First-principles data

SnGeS3 (space group P2_1/c, no. 14) | BEEF-vdW | formation energy per atom -0.42 eV atom⁻¹
β-iron selenide (space group P4/nmm, no. 129) | r2SCAN+D3 | formation energy per atom -0.39 eV atom⁻¹ [experiment: formation enthalpy = -75.3 kJ/mol (298 K)]
chalcopyrite AgFeSe2 (space group I-42d) | DFT (r2SCAN) | formation energy per atom -0.31 eV atom⁻¹
HfAu (space group P4/nmm, no. 129) | vdW-DF3-opt2 | formation energy per atom -0.57 eV atom⁻¹
cubic Laves phase HoIr2 | vdW-DF3-opt2 | formation energy per atom -0.84 eV atom⁻¹
cadmium chloride (CdCl2) (space group R-3m, no. 166) | vdW-DF3-opt2 | formation energy per atom -1.26 eV atom⁻¹ [experiment: formation enthalpy = -391 kJ/mol (298 K, thermochemical tables)]
RbTbSe2 (space group R-3m, no. 166) | AM05 | formation energy per atom -1.71 eV atom⁻¹
B20 iron germanide | DFT (LDA) | formation energy per atom -0.17 eV atom⁻¹
magnesium tetraboride (MgB4) (space group Pnma, no. 62) | B3LYP | formation energy per atom -0.19 eV atom⁻¹ [experiment: formation enthalpy = -25.1 kcal/mol (298 K, high-temperature equilibrium)]
chalcopyrite ZnSiP2 (space group I-42d) | RPBE | formation energy per atom -0.32 eV atom⁻¹ [experiment: formation enthalpy = -123.9 kJ/mol]
NaYbP2S6 (space group P-1, no. 2) | DFT (r2SCAN) | formation energy per atom -0.98 eV atom⁻¹
EuZn2P2 (space group P-3m1, no. 164) | revPBE | formation energy per atom -0.72 eV atom⁻¹
baryte (barium sulfate) | BEEF-vdW | formation energy per atom -2.27 eV atom⁻¹ [experiment: formation enthalpy = -1464.4 kJ/mol, or -2.5296 eV/atom (298 K)]
gamma-copper(I) iodide | r2SCAN+D4 | formation energy per atom -0.17 eV atom⁻¹ [experiment: formation enthalpy = -69.04 kJ/mol (298 K)]
tantalum trichloride (TaCl3) (space group C2/m, no. 12), on the r2SCAN+rVV10 structure | RPA | formation energy per atom -1.35 eV atom⁻¹ [experiment: TaCl3 (phase not stated): formation enthalpy = -130.5 kcal/mol, or -1.415 eV/atom (298 K)]
TlInP2Se6 (space group P-1) | PBE+D3 (remark: D3 may have made this false) | formation energy per atom -0.28 eV atom⁻¹
matlockite-type strontium fluorochloride | HSE06+D3 | formation energy per atom -3.58 eV atom⁻¹
Ni2ZrAl (space group Fm-3m, no. 225) | r2SCANh | formation energy per atom -0.63 eV atom⁻¹
Pb5(PO4)3Cl (space group P63/m) | r2SCAN, corrected for spin-orbit coupling | formation energy per atom -1.96 eV atom⁻¹
AgSbO3 (space group Fd-3m) | optB86b-vdW | formation energy per atom -1.05 eV atom⁻¹
Ba2In2Se5 (space group Pbca, no. 61) | rVV10 | formation energy per atom -1.27 eV atom⁻¹
HoIr (space group Pm-3m, no. 221) | revPBE | formation energy per atom -0.82 eV atom⁻¹ [experiment: formation enthalpy = -161 kJ/mol (298 K, high temperature calorimetry)]
NbNi3 (space group Pmmn) | BLYP | formation energy per atom -0.31 eV atom⁻¹ [experiment: formation enthalpy = -130 kJ/mol (give or take 0.049, by calorimetry)]
manganosite (manganese(II) oxide) | DFT (r2SCAN) | formation energy per atom -1.89 eV atom⁻¹ [experiment: formation enthalpy = -385 kJ/mol (cubic, 298 K)]